First-principles data

MgScIrNi [No. 216] (constrained to the MgScIrRh lattice) was studied in WC, where its theoretical band gap equals 0.00 eV.
Within PBEsol, InGa3Al2N6 [Pmm2] (remark: without LO-TO splitting) is found to have a maximum zone-center phonon frequency (no LO-TO splitting) of 754 cm⁻¹.
Cd2SnPbGe2P2As2 [P1] (-1.6% biaxial strain in the (100) plane) was studied in r2SCAN, where its atomic volume equals 24.0 Å³/atom.
Within vdW-DF3-opt2, Ni4GeSi [P4mm] is found to have a theoretical band gap of 0.00 eV.
Within LDA, hexagonal FeGe is found to have an average DOS within approximately ±0.2 eV of the Fermi level of 0.914 states/eV per atom, a spin polarization near E$_F$ of -65.23 % and a maximum spin magnetic moment on a single atom of 1.197 μ_B. As measured, FeGe (P6/mmm) has an ordered moment of 1.6 μB (single crystal, for Fe, 4.2 K, single-crystal neutron diffraction).
Within PET-OMAD-S (machine-learned potential), V$_5$Ru [No. 65] (under biaxial strain of -0.75% in the (100) plane) is found to have a lowest zone-centre optic mode frequency (negative when imaginary) of 212.9 cm⁻¹.
SiSTe [P21/c] was studied in r2SCAN+D3(BJ), where its ΔH$_f$ equals -0.43 eV/atom.
Within PBEsol, In3AlSb2As2 [C2] (at 1.5 GPa) (remark: without LO-TO splitting) is found to have a maximum zone-center phonon frequency (no LO-TO splitting) of 345 cm⁻¹.
Within SevenNet-l3i5 (machine-learned potential), CsKBe$_2$Br$_6$ [No. 8] (under biaxial strain of +0.75% in the (100) plane) is found to have an atomic volume of 35.7 Å³/atom.
Within PBEsol, Y$_3$PdZn$_2$ [No. 164] is found to have an electron-phonon resistivity at 300 K of 38.0 μΩ-cm.
Hf8Ag2CuNi [I4/mmm] was studied in r2SCAN, where its atomic volume equals 19.3 Å³/atom.
Within LDA, Cs$_2$Na$_2$SeIBr [No. 107] is found to have an average high-frequency dielectric constant of 2.920, a mean long-wavelength refractive index of 1.709 and a signed birefringence (n$_ε$ − n$_ω$) of -0.010.
Within MS-PBEl, LuScCCl$_2$ [No. 10] (remark: doubtful: it includes the strain energy of another functional's geometry) is found to have a ΔH$_f$ of -1.56 eV/atom.
Within HSE06, AlB2-type VB$_2$ (applied [0001]–[1$\bar{1}$00] shear of +3%) is found to have a lowest zone-centre optic mode frequency (negative when imaginary) of 462.4 cm⁻¹.
CdZnPb$_2$As$_4$ [No. 82] (constrained to the CdZnPb$_2$Sb$_4$ lattice) was studied in optB88-vdW, where its average DOS within approximately ±0.2 eV of the Fermi level equals 0.182 states/eV per atom.
ZnSe (at p = 1 GPa) was studied in PBEsol (remark: doubtful), where its average high-frequency dielectric constant equals 7.396 and its mean long-wavelength refractive index equals 2.720. Experiment gives ZnSe (F-43m) at ambient pressure an electronic permittivity of 5.9 and a refractive index of 2.4 (mean value).